Simulation summary

## OsSi2P4 [P1, no. 1]
r²SCAN results
atomic volume: 16.2 Å³/atom

## D019 lanthanum trialuminide
PBEsol results
B0: 68 GPa
measured: bulk modulus 63 GPa (high-pressure equation of state)

## Cs2Hf4Sb4ON [P4/mmm, no. 123]
r²SCAN results
atomic volume: 28.5 Å³/atom

## InWO3 [Pm-3m, no. 221]
r²SCAN results
remark: the magnetic order is undecided
magnetic moment per atom: 0.03 Bohr magnetons per atom